DFT results

r2SCAN+SOC run on Th3Al2 (P4/mbm) (remark: doubtful: the cell's symmetry or starting geometry may have kept it from a lower structure) finished: DOS within ~0.4 eV of E_F = 1.011 states/eV per atom
DFT (PBE) run on SnSiGe2 (Pm), neutral Si self-interstitial, 24-atom cell, from the pure elements finished: formation energy = 2.45 eV
HSE06 hybrid DFT run on Mg3STe2 (P-3m1), (11-20) surface, 8.0 Å film finished: calculated VBM–CBM gap = 1.87 eV
HSE06 hybrid DFT run on CdHgS2 (P3m1), (11-20) surface, 4.2 Å film finished: calculated VBM–CBM gap = 2.85 eV
DFT-LDA run on ZrTiSi2 (Pmn2_1), (100) surface, 3.7 Å film finished: calculated VBM–CBM gap = 0.00 eV
r2SCAN+D3(BJ) run on Bi3SbS2Te4 (Cm) finished: a = 20.27 Å, b-axis lattice constant = 4.242 Å, c-axis lattice parameter = 7.344 Å, theoretical density = 7.019 g/cc, ⟨d_NN⟩ = 2.935 Å, lattice angle β of the conventional cell = 97.44 °
DFT (PBE) run on WMo (Cmmm), (100) surface, 4.7 Å film finished: workfunction = 3.46 eV
DFT (PBEsol) run on TaNb3As4P4 (Cm) finished: volume = 16.7 Å^3/atom
HSE03 run on CsBe2BO3F2 (R32), O-site N, 1 in 12 finished: calculated widest band gap in the vicinity of the Fermi level = 3.568 eV, calculated HOMO-LUMO gap = 3.390 eV, net spin magnetic moment per cell = 1 μB, largest on-site spin moment = 0.423 μB [experimental value: undoped CsBe2BO3F2 (R32): optical gap 8.23 eV (UV absorption edge)]
r2SCAN meta-GGA run on Ru2CuAl6 (C2/m), (100) surface, 12.5 Å film finished: calculated VBM–CBM gap = 0.00 eV
r2SCAN meta-GGA run on HfMoN2 (P-6m2) finished: a = 2.947 Å, c-axis lattice parameter = 5.798 Å
MEAM (force field) run on CoCu (P-3m1) finished: volume = 11.5 Å^3/atom